DFT results

DFT-r2SCAN gives VPt3 (Pm-3m) a lattice constant a of 3.899 Å. Measurements on VPt3 (Pm-3m) find a = 3.87 Å (diffraction).

DFT-r2SCAN gives Nb$_{Zr}$ in ZrIn$_2$Ga (P4/mmm, No. 123) (on 1 of 8 sublattice sites) a lattice constant a of 4.163 Å, a lattice constant c of 4.739 Å, a mean distance from the doped site to its 12 nearest neighbours of 3.050 Å and a change in volume per atom of -0.791 %.

DFT-r2SCAN predicts that TiPdGe (P31m, No. 157) has a lattice constant a of 6.596 Å and a lattice constant c of 3.721 Å.

DFT-HSE06 predicts that a 2D sheet of Bi$_5$SbSe$_3$Te$_6$ has a lattice constant a of 4.279 Å, a lattice constant b of 11.35 Å and a height between the outermost atoms of 7.416 Å.

DFT-r2SCAN gives BaPbHf$_2$O$_6$ (Pmm2, No. 25) a lattice constant a of 4.149 Å, a lattice constant b of 8.288 Å and a lattice constant c of 4.160 Å.

DFT-PBEsol gives Sr$_2$UCu$_2$S$_5$ (C2/m, No. 12) a lattice constant a of 12.88 Å, a lattice constant b of 3.903 Å, a lattice constant c of 9.166 Å, a density of 5.636 g/cm³, a mean distance to the nearest neighbour of 2.454 Å and a β of the conventional cell of 116.4 °.

r2SCAN+D3(BJ) gives Si substituting for Ga (site 3 of 3) in InGa3Se4 (P63mc) (1 in 18) a lattice constant a of 3.819 Å, a lattice constant c of 32.48 Å, a mean distance from the doped site to its 4 nearest neighbours of 2.375 Å and a change in volume per atom of -0.383 %.

DFT-HSE06 predicts that Br$_{Cl}$ in matlockite-type CaHCl (on 1 of 16 sublattice sites) has a lattice constant a of 3.789 Å, a lattice constant c of 7.219 Å, a mean distance from the doped site to its 9 nearest neighbours of 3.115 Å and a change in volume per atom of 1.734 %.

DFT-PBEsol predicts that Co₂CuF₈Sr (Cmmm) has a lattice constant a of 6.818 Å, a lattice constant b of 7.156 Å, a lattice constant c of 6.501 Å, a density of 4.409 g/cm³, a mean distance to the nearest neighbour of 2.020 Å and a mean distance from Co to its 6 nearest neighbours of 2.018 Å.

DFT-r2SCAN predicts that Ag$_{Cu}$ (5-fold site) in mcbirneyite (Cu$_3$V$_2$O$_8$) (on 1 of 6 sublattice sites) has a lattice constant a of 5.082 Å, a lattice constant b of 5.542 Å, a lattice constant c of 6.561 Å, a mean distance from the doped site to its 5 nearest neighbours of 2.197 Å and a change in volume per atom of 3.993 %.

DFT-r2SCAN gives Sr$_{Ba}$ (next to 6 Ba, 3 Pt and 4 Si) in Ba$_2$PtSi (Amm2, No. 38) (on 1 of 16 sublattice sites) a lattice constant a of 4.517 Å, a lattice constant b of 5.113 Å, a lattice constant c of 10.81 Å, a mean distance from the doped site to its 13 nearest neighbours of 3.701 Å and a change in volume per atom of -0.570 %.

DFT-r2SCAN gives Pt$_{Cd}$ in wurtzite-stannite Cu$_2$CdSiS$_4$ (on 1 of 4 sublattice sites) a lattice constant a of 7.596 Å, a lattice constant b of 6.333 Å, a lattice constant c of 6.242 Å, a mean distance from the doped site to its 4 nearest neighbours of 2.404 Å and a change in volume per atom of -1.822 %.

DFT-r2SCAN predicts that MoNi$_2$Cu (P4/mmm, No. 123) has a lattice constant a of 2.608 Å and a lattice constant c of 7.010 Å.

DFT-r2SCAN gives In$_2$Ga$_2$P$_3$Sb (Pm, No. 6) a lattice constant a of 7.173 Å, a lattice constant b of 4.114 Å and a lattice constant c of 7.224 Å.

DFT-r2SCAN gives Ta$_2$NbRu$_3$ (P4/mmm, No. 123) a lattice constant a of 3.058 Å and a lattice constant c of 10.23 Å.

DFT-r2SCAN gives YMnPdSi2 (I-4m2) a lattice constant a of 4.046 Å, a lattice constant c of 9.794 Å, a density of 6.347 g/cm³, a mean distance to the nearest neighbour of 2.513 Å and a shortest distance between two atoms of 2.362 Å.

DFT-HSE06 gives Cs$_2$ZrSe$_3$ (Cmcm, No. 63) a lattice constant a of 13.34 Å, a lattice constant b of 9.579 Å and a lattice constant c of 7.177 Å.

DFT-r2SCAN predicts that YNiSiN (P4/nmm) has a lattice constant a of 3.634 Å, a lattice constant c of 8.198 Å, a density of 5.818 g/cm³, a mean distance to the nearest neighbour of 2.012 Å and a shortest distance between two atoms of 1.757 Å.

DFT-PBEsol gives HfZr (P$\bar{6}$m2, No. 187) (with +3% equibiaxial strain applied parallel to (0001)) a lattice constant a of 3.263 Å and a lattice constant c of 4.946 Å.

DFT-r2SCAN gives Fe$_{V}$ in paramontroseite VO$_2$ (on 1 of 8 sublattice sites) a lattice constant a of 9.238 Å, a lattice constant b of 2.875 Å, a lattice constant c of 4.814 Å, a mean distance from the doped site to its 6 nearest neighbours of 1.984 Å and a change in volume per atom of 0.984 %.

DFT-r2SCAN gives Cu$_{Ni}$ in ilmenite NiTiO$_3$ (R$\bar{3}$, No. 148) (12.5% Cu doping) (remark: not the ground state; doubtful) a lattice constant a of 5.026 Å, a lattice constant c of 13.73 Å, a mean distance from the doped site to its 6 nearest neighbours of 2.079 Å and a change in volume per atom of 0.124 %.

DFT-r2SCAN predicts that YGa3N4 (Pmm2) has a lattice constant a of 3.317 Å, a lattice constant b of 6.792 Å, a lattice constant c of 4.581 Å, a density of 5.697 g/cm³, a mean distance to the nearest neighbour of 1.992 Å and a mean distance from N to its 3 nearest neighbours of 1.995 Å.

DFT-PBEsol gives Mo$_{Fe}$ in Fe$_2$B (I4/mcm, No. 140) (on 1 of 16 sublattice sites) a lattice constant a of 5.016 Å, a lattice constant c of 4.195 Å, a mean distance from the doped site to its 15 nearest neighbours of 2.506 Å and a change in volume per atom of 2.198 %.

DFT-r2SCAN predicts that Hg$_{Ga}$ in delafossite CuGaO$_2$ (25% Hg doping) has a lattice constant a of 3.116 Å, a lattice constant c of 17.11 Å, a mean distance from the doped site to its 6 nearest neighbours of 2.268 Å and a change in volume per atom of 9.257 %.

DFT-HSE06 predicts that Hf$_{Ta}$ (site 2 of 2) in calciotantite (CaTa$_4$O$_{11}$) (on 1 of 8 sublattice sites) has a lattice constant a of 6.290 Å, a lattice constant c of 12.27 Å, a mean distance from the doped site to its 6 nearest neighbours of 2.073 Å and a change in volume per atom of 2.117 %.

DFT-r2SCAN gives Pt$_8$Ga (I4/mmm, No. 139) a lattice constant a of 8.305 Å and a lattice constant c of 3.947 Å.

DFT-r2SCAN predicts that In$_{Cd}$ in Ba$_2$CdH$_6$ (I4/mmm, No. 139) (on 1 of 5 sublattice sites) has a lattice constant a of 4.226 Å, a lattice constant c of 15.10 Å, a mean distance from the doped site to its 6 nearest neighbours of 2.013 Å and a change in volume per atom of 0.788 %.

DFT-r2SCAN gives Sb$_{Bi}$ (next to 4 Bi and 4 La) in LaGaBi$_2$ (P6/mmm, No. 191) (on 1 of 24 sublattice sites) a lattice constant a of 13.68 Å, a lattice constant c of 4.388 Å, a mean distance from the doped site to its 8 nearest neighbours of 3.331 Å and a change in volume per atom of -0.292 %.

r2SCAN+D3(BJ) gives YClBr$_2$ (C2/m, No. 12) a lattice constant a of 7.131 Å, a lattice constant b of 11.96 Å and a lattice constant c of 6.747 Å.

DFT-r2SCAN gives Cl$_{C}$ in TaMo$_3$C$_2$N$_2$ (P$\bar{6}$m2, No. 187) (on 1 of 8 sublattice sites) a lattice constant a of 2.938 Å, a lattice constant c of 11.46 Å, a mean distance from the doped site to its 6 nearest neighbours of 2.375 Å and a change in volume per atom of 2.942 %.

DFT-PBEsol predicts that CsPdCl$_3$ (Ibam, No. 72) has a lattice constant a of 10.43 Å, a lattice constant b of 13.55 Å and a lattice constant c of 8.779 Å.

DFT-r2SCAN gives Ti$_3$FeAl$_3$Si$_2$ (P31m, No. 157) a lattice constant a of 6.391 Å and a lattice constant c of 3.725 Å.